First-principles data

Crystal, Symmetry, System, Method, Remark, Result, observed
Ag2AlBO4, I-4, -, HSE12s, -, theoretical direct band gap 3.235 eV, -
D019 La3Al, -, -, r²SCAN, -, a 7.251 Å; length of lattice vector c 5.434 Å; density 5.955 g/cm^3; average nearest-neighbor distance 3.292 Å; shortest interatomic distance 3.285 Å, "a = 7.25 Å (polycrystal, X-ray diffraction), density = 5.971 g/cm³ (hexagonal, X-ray density)"
BaAl4O7, C2/c, "neutral O vacancy (site 3 of 4), 48-atom cell, from the pure elements", r²SCAN, -, formation energy E_f 6.37 eV, -
HfZr2MoC4(11-20) surface, R3m, 8.1 Å thin film, PBEsol, -, density of states N(E) averaged over approximately E_F ± 0.2 eV 0.333 states/eV per atom, -
InMnTiS3, Cmcm, "neutral vacancy on the In sublattice (V_In), 36-atom supercell, referenced to the pure elements", r²SCAN, not the ground state; doubtful: it includes the strain energy of another functional's geometry, formation energy E_f 0.01 eV, -
CdZnGe2O6(001) surface, C2/c, 5.3 Å thin film, r²SCAN, -, surface energy 1.45 J/m², -
NaLi2LaP2, P-3m1, -, HSE06, -, volume 19.0 Å3/atom, -
CoZnSnO4, Imma, "neutral Co self-interstitial (Co_i), cell size N_atoms = 28", HISS, -, total magnetization of the cell 13.79 Bohr magnetons; maximum local spin moment 2.665 Bohr magnetons, -
MnS2O6F2, P-3, "neutral Cu in an interstitial position (Cu_i), cell size N_atoms = 33", LDA, -, total magnetization of the cell 16 Bohr magnetons; maximum local spin moment 4.853 Bohr magnetons, -
bcc Hf, -, -, r²SCAN, -, a 3.535 Å; density 13.42 g/cm^3; average nearest-neighbor distance 3.061 Å; avg. distance from Hf to its 8 NNs 3.061 Å, "a = 3.61 Å (β, bcc, above 1995 C), density = 12.61 g/cm³ (bcc, 2273 K)"
AuSn4Sb3, Pmn21, "(010) surface, 8.0 Å film", r2SCAN+SOC, -, ionization potential 4.63 eV, -
Sc6MnBi2, P-62m, -, LDA, doubtful: it includes the strain energy of another functional's geometry, formation energy from the elements -0.46 eV/atom, -
HfZr2TiO8, C2/m, "neutral Hf-on-Zr antisite, 36-atom cell", DD-r2SCANH+SOC, -, theoretical widest gap in the density of states around E_F 4.731 eV; theoretical E_gap (HOMO-LUMO) 4.731 eV, -
V8Co(110) surface, I4/mmm, 6.2 Å thin film, GAM, -, theoretical bandgap 0.00 eV, -
TiIrGe, P-6m2, "neutral C in an interstitial position (C_i), cell size N_atoms = 36", PBEsol, -, density of states N(E) averaged over approximately E_F ± 0.4 eV 0.567 states/eV per atom, -
Sc5Co2In4(100) surface, Pbam, 11.2 Å thin film, SevenNet-l3i5 (machine-learned potential), -, surface energy 0.89 J/m², -
TaNi4Al5(110) surface, P4/mmm, 6.0 Å thin film, HSE06, -, WF 4.71 eV, -
HfZrS3Se, C2/m, "2D sheet, 3 layers thick", rVV10, -, electron effective mass m* 0.40 m0, -
MgInSnBi, -, "(110) thin film, ca. 7 Å thick, in the ordered crystal's own setting, outermost In sites occupied by Cd", HSE06, doubtful: this k-mesh is coarse for a metal, WF 4.18 eV, -
Sr2Ca2SiGe, Imma, -, LDA, doubtful: the gap is so narrow that the bands may be inverted, directionally averaged hole effective mass (harmonic mean) 0.311 m0, -
YHfIr2(110) surface, P4/mmm, 9.1 Å thin film, LDA, doubtful: it includes the strain energy of another functional's geometry, surface energy 1.93 J/m², -
Ta2W5, R-3m, -, r2SCAN+SOC, -, density of states N(E) averaged over approximately E_F ± 0.2 eV 0.346 states/eV per atom, -
zircon GdVO4, -, -, r²SCAN, -, maximum local spin moment 6.879 Bohr magnetons, -
Gd3YSc4O12, Pm, -, SevenNet-l3i5+D3(BJ) (machine-learned potential), -, G_VRH 75.52 GPa; E_VRH 196.5 GPa; highest zone-center phonon frequency of the computed cell 652.7 1/cm; excess enthalpy over a mechanical mixture of Pnma GdScO3 and Pnma YScO3 0.224 meV/atom; VRH Poisson's ratio 0.301; polycrystalline longitudinal sound velocity 6.532 km/s, -